First-principles data

DFT (PBEsol) predicts that cubic Ti<sub>3</sub>Cu<sub>2</sub>O (P4<sub>1</sub>32) has a calculated energy gap of 0.00 eV.

DFT (r2SCAN) predicts that Ti in dilute solid solution in A15 niobium-germanium has an enthalpy of dissolution per Ti atom of -0.82 eV, an enthalpy of solution of Ti at saturation of -0.47 eV and a V(cell with one Ti solute) − V(pristine cell) of 2.5 Å³.

DFT (r2SCAN) gives Ba5Mg4Au4 (C2/m) (elements: metals) (remark: another defect is cheaper) a lowest E<sub>f</sub> (antisite pair) of 1.01 eV.

hybrid DFT (HSE06) gives Cd2ZnS3 (Cc) a p-type Fermi surface complexity factor calculated with the HSE06 hybrid functional of 1.7, a minimum effective mass of holes over all directions at the HSE06 level of 0.90 m0, a HSE06 hole effective mass along the heaviest direction of 0.97 m0, a minimum same-k energy spacing between the topmost valence band and the next near the valence band maximum in HSE06 of 0.01 eV, an assured HSE06 complexity factor for holes of 1.7 and an assured m*<sub>DOS</sub>,h (HSE06) of 1.34 m0.

DFT (r2SCAN) gives rhombohedral Nb<sub>3</sub>O (R-3c) a theoretical density of 8.22 g cm⁻³, a formation energy with respect to competing phases of 142 meV per atom, an E<sub>coh</sub> of 6.50 eV/atom and a D(E<sub>F</sub>) of 0.62 per eV per atom.

DFT (PBEsol) predicts that tetragonal Ni<sub>5</sub>GeP(001) (P4/mmm) (no spin) has a γ<sub>surf</sub> of 2.03 J/m^2.

DFT (r2SCAN) gives cubic Sc<sub>2</sub>InS<sub>4</sub> (Fd-3m) a net magnetization of 0.00 μ_B/atom.

r2SCAN+rVV10 predicts that the (001) surface of Hf4O (P2/m) has a γ<sub>surf</sub> of 1.90 J/m^2.

r2SCAN+rVV10 predicts that the (310) surface of GaBi2Te (P4/mmm) (remark: perhaps lowered by a distortion) has a γ<sub>surf</sub> of 0.33 J/m^2.

r2SCAN+rVV10 predicts that orthorhombic Ca<sub>3</sub>Cu<sub>4</sub>Ge<sub>4</sub> (Immm) has an E<sub>surf</sub> for the lowest-energy termination of the most easily formed face of 0.94 J/m^2 and an electron work function for the energetically most favorable surface orientation and termination of 2.22 eV.

DFT (r2SCAN) predicts that the (010) surface of SrMg9Al3 (C2/m) has a H<sub>2</sub> adsorption energy ΔE<sub>ads</sub> in the molecular state from r2SCAN of -0.08 eV.

DFT (r2SCAN) predicts that tetragonal KInTe<sub>2</sub> (I4/mcm) has a lowest E<sub>f</sub> (antisite pair) of 2.73 eV.

r2SCAN+rVV10 gives orthorhombic NiZrTe<sub>2</sub>(010) (Cmce) (no spin) a γ<sub>surf</sub> of 0.18 J/m^2.

HSEsol gives triclinic Ga<sub>7</sub>Al<sub>8</sub>GeSb<sub>16</sub> (P1) a theoretical density of 4.94 g cm⁻³ and a formation energy with respect to competing phases of 35 meV per atom.

hybrid DFT (HSE06) gives Li2BaSnTe4 (I-42m) a calculated energy gap of 1.26 eV.

DFT (PBEsol) gives orthorhombic Ti<sub>3</sub>IrN (Imma) a theoretical density of 8.74 g cm⁻³, a formation energy with respect to competing phases of -12 meV per atom and a D(E<sub>F</sub>) of 0.43 per eV per atom.

DFT (r2SCAN) gives hexagonal ZrCoSn(20-21) (P-62m) a γ<sub>surf</sub> of 1.64 J/m^2.

RPBE predicts that stannite copper cadmium germanium selenide(001) (I-42m) (remark: relaxed again to a volume 9% larger than its try's) has a H adsorption energy (RPBE) of 0.89 eV, an energy of adsorption of OH (GGA-RPBE) of 1.36 eV and a RPBE-calculated ΔE<sub>ads</sub>(H) − ΔE<sub>ads</sub>(OH) of -0.47 eV.

DFT (r2SCAN) gives tetragonal HfNbSn (I4/mmm) an E<sub>f</sub> of -0.35 eV/atom.

DFT (r2SCAN) gives orthorhombic SrMgPd(112) (Pnma) a γ<sub>surf</sub> of 0.72 J/m^2.

DFT (r2SCAN) predicts that a He interstitial defect in orthorhombic Sc<sub>4</sub>Bi<sub>3</sub>Te (Cmmm) has a binding energy of an extra helium atom to the host lattice of -1.83 eV, a ΔV<sub>rel</sub>(He_i) of 10.9 Å³ and a change in total cell magnetisation on addition of one helium atom of 0.00 μB.

r2SCAN+rVV10 predicts that orthorhombic HgCdSbBr (Pmma) has a net magnetization of 0.00 μ_B/atom.

DFT (r2SCAN) gives orthorhombic BaRu<sub>2</sub>Ge<sub>2</sub> (Fddd) an E<sub>f</sub> of -0.54 eV/atom.

hybrid DFT (HSE06) predicts that rutile germanium dioxide has an E<sub>f</sub> of -1.70 eV/atom. In the lab, it shows a formation enthalpy of -580.1 kJ/mol (298.15 K).

RPBE gives orthorhombic Cu<sub>6</sub>ZnIn(001) (Pmm2) (remark: relaxed again to a volume 8% larger than its try's) a H adsorption energy (RPBE) of -0.10 eV.

DFT (r2SCAN) gives tetragonal Ta<sub>2</sub>MoN<sub>2</sub> (I4/mmm) a theoretical density of 13.77 g cm⁻³, a formation energy with respect to competing phases of 64 meV per atom, an E<sub>coh</sub> of 7.25 eV/atom and a D(E<sub>F</sub>) of 0.31 per eV per atom.

DFT (r2SCAN) predicts that tetragonal Sc<sub>5</sub>ZrCu<sub>4</sub> (P4/mmm) has an E<sub>surf</sub> for the lowest-energy termination of the most easily formed face of 1.38 J/m^2 and an electron work function for the energetically most favorable surface orientation and termination of 3.47 eV.

HSE06, as a correction to r2SCAN+rVV10 gives tetragonal Mg<sub>2</sub>TeSe(110) (I-42d) a HSE06 ionization potential of the most stable surface of 6.48 eV and a HSE06 electron affinity of 3.02 eV.

DFT (r2SCAN) gives a neutral Pd-site vacancy in orthorhombic La<sub>3</sub>Pd<sub>4</sub>Al<sub>4</sub> (Immm) (Pd-rich) an E<sub>f</sub> of 2.11 eV.

the study of doping limits (r2SCAN, against HSE06's band edges) predicts that Na2In2SiS6 (Cc) has an E<sub>C</sub> − E<sub>F</sub> at the n-type doping limit of 0.39 eV.

DFT (r2SCAN) predicts that FeSi-type RuGe(110) has a γ<sub>surf</sub> of 1.81 J/m^2.

r2SCANh gives orthorhombic CdAsP (I2<sub>1</sub>2<sub>1</sub>2<sub>1</sub>) an atomic volume of 23.7 Å3/atom.